Calculated properties

Task: estimate the PET-MAD-S 1.6 (machine-learned potential) result for Ru2Sn3 (P-4c2).
Answer: volume 19.1 Å³/atom
In the lab, it shows a volume of 18.88 Å³/atom (diffraction).

Q: What does DFT (PBE) give for ScInGa2O6 (P-3m1)?
A: The volume is 11.8 Å³/atom.

Task: estimate the DFT (PBE) result for LiGe3O4 (Cmmm) (at 20 GPa).
Answer: volume 10.4 Å³/atom

Q: What does DFT (PBE) give for Hf2ZrV (Imm2) (-0.5% biaxial strain parallel to (001))?
A: The volume is 20.5 Å³/atom.

Q: What does vdW-DF-C09 give for MoP (P-6m2)?
A: The volume is 14.3 Å³/atom.
When MoP (P-6m2) is measured, the volume is 14.35 Å³/atom (diffraction).

Q: What does DFT (PBE) give for ordered Hf0.75Zr0.25O2 (P-42m) (+1% biaxial strain parallel to (001))?
A: The volume is 11.4 Å³/atom.

Task: estimate the DFT (PBEsol) result for CuIn5Se8 (P-42m) (+1% biaxial strain parallel to (001)).
Answer: volume 27.3 Å³/atom

Task: estimate the MACE-MPA-0 (machine-learned potential) result for MoAl (Cmmm).
Answer: volume 15.3 Å³/atom

Task: estimate the PBE+D3(BJ) result for TaWMo2Se8 (P-6m2) (-0.5% biaxial strain parallel to (11-20)).
Answer: volume 20.0 Å³/atom

Q: What does MACE-MPA-0 (machine-learned potential) give for spinel CoFe2O4?
A: The volume is 11.4 Å³/atom.

Q: What does MACE-MPA-0 (machine-learned potential) give for Ba3HfTi2O9 (P4mm)?
A: The volume is 13.8 Å³/atom.

Q: What does MACE-MPA-0 (machine-learned potential) give for Ni2Ge (P63/mmc) (at 6 GPa)?
A: The volume is 11.5 Å³/atom.